* Ti7CN6 (R-3m), -1.2% uniaxial strain along [1-100]: DFT (r2SCAN) volume per atom 9.5 Å^3/atom
* double perovskite TiCa2SiO6, +2.4% uniaxial strain along [001]: rigid-ion Morse (force field) volume per atom 10.6 Å^3/atom; vs measured: unstrained TiCa2SiO6 (Fm-3m): volume = 10.17 Å³/atom (diffraction)
* ZnK4P2 (C222_1), +3% biaxial strain in the (001) plane: DFT (PBEsol) volume per atom 31.7 Å^3/atom; vs measured: unstrained ZnK4P2 (R-3m): volume = 34.53 Å³/atom (diffraction)
* ZnSnO2 (Cm): rev-vdW-DF2 volume per atom 14.6 Å^3/atom
* δ-WN (P-6m2): DFT (PBEsol) volume per atom 10.1 Å^3/atom; vs measured: volume = 10.23 Å³/atom (diffraction)
* AgAl (P-6m2): DFT (PBE) volume per atom 16.9 Å^3/atom; vs measured: AgAl (R-3m): volume = 17.18 Å³/atom (diffraction)
* WZrTe8 (P422): DFT (PBE) volume per atom 30.7 Å^3/atom
* Al2Ga3InAs6 (P3m1): GFN1-xTB (tight binding) volume per atom 23.3 Å^3/atom
* TaBiC2 (R3m): PBE+D3(BJ) volume per atom 18.5 Å^3/atom
* Sn2PbBaO6 (Pmm2), at 8 GPa: DFT (LDA) volume per atom 12.9 Å^3/atom
* TiZrSr2O6 (Fm-3m), +2% biaxial strain in the (111) plane: DFT (r2SCAN) volume per atom 13.4 Å^3/atom
* RbCsF2 (P4/mmm): PET-MAD-S 1.6 (machine-learned potential) volume per atom 24.9 Å^3/atom
* Nb2SnPbO6 (P4/mmm): MACE-MPA-0 (machine-learned potential) volume per atom 13.9 Å^3/atom
* Ga2CdGeN4 (I-4), -0.75% biaxial strain in the (001) plane: DFT (PBEsol) volume per atom 12.1 Å^3/atom
* Li3SbO4 (Pmn2_1): RPBE volume per atom 12.8 Å^3/atom; vs measured: Li3SbO4 (P2/c): volume = 9.49 Å³/atom (293 K, diffraction)
* Ba2ZrTiO6 (P4/mmm), +1.6% uniaxial strain along [001]: rigid-ion Morse (force field) volume per atom 13.9 Å^3/atom